r²SCAN predicts that trigonal Ag7Au3Sb in P3m1 has a bare conduction-electron plasma energy E_p of 4.96 eV, an unscreened plasma energy (minimum over polarisation directions) of 4.55 eV, a plasmonic quality factor −ε_1/ε_2 at 633 nm of 1.3, an α_s (opaque sample) of 27 %, a visible transmittance T_vis at a film thickness of 10 nm of 35 % and a bandwidth of hyperbolic dispersion of 0.00 eV.
In experiments on Ca2Ge (P63mc), the volume is 31.39 Å³/atom (diffraction). r²SCAN gives orthorhombic Ca2Ge a cell volume per atom of 27.8 Å3/atom.